DFT results

[r²SCAN] Na3BO3 (P63/m, #176): mean atomic volume = 12.1 A^3/atom [measured: Na3BO3 (P21/c): volume = 12.18 Å³/atom (diffraction)]